DFT results

AgIn (P6̄m2), uniaxial [112̄0] strain of +2.25%, laterally clamped | DFT-PBE | lowest zone-center optical phonon frequency (negative if imaginary): 63.02 cm⁻¹
sodium orthoantimonate (P4̄3n), +1% (111) biaxial strain | DFT-PBEsol | harmonic mean of the directional hole effective masses: 3.164 m₀ | energy difference ΔE with respect to the unstrained lattice: 0.262 meV atom⁻¹ | direction-averaged in-plane stress σ_ip (positive for tension): 0.318 GPa
Y₂ScIn₃N₆ (C2), under uniaxial strain of +2.4% in the [001] direction | DFT-PBEsol | average electron effective mass: 0.17 m₀
InVC₂ (P6₃mc) | GW (G0W0@PBE) | calculated direct band gap: 1.106 eV
AgV2Sb3 (P-4m2), on the lattice of AgHf2Sb3 | DFT-r2SCAN | net magnetization: 0.77 Bohr magnetons per atom
BiRuAl₂S₆ (R3), at 5 GPa | DFT-r2SCAN | density of states within about 0.2 eV of the Fermi energy: 0.454 states/eV per atom
AlPb2VO6 (Amm2) | DFT (LDA) | V/N: 11.2 Å³ per atom
NbAlN₂ (P3̄m1) | DFT-PBE (remark: without LO-TO splitting) | highest Γ-point phonon frequency: 687 cm⁻¹
CuAu-ordered Ga2PAs (P-4m2) | DFT-HSE06 | calculated energy band gap: 1.89 eV; vs experiment: Ga2PAs (alloy, F-43m): band gap = 2.0 eV (300 K)
sinoite (disilicon dinitride oxide) | GW (G0W0@PBE) | calculated energy band gap: 6.95 eV
PbZrO2Se (P4/mmm), at 12 GPa | DFT-PBE | V/N: 17.5 Å³ per atom
W₄SeTe₇ (Pm) | PBE+D3(BJ) | length of lattice vector a: 6.197 angstrom | b: 3.460 angstrom | c-axis length: 13.53 angstrom | mass per unit volume: 9.777 g/cm^3 | mean nearest-neighbor separation: 2.721 angstrom | cell angle beta (conventional cell): 91.90 degrees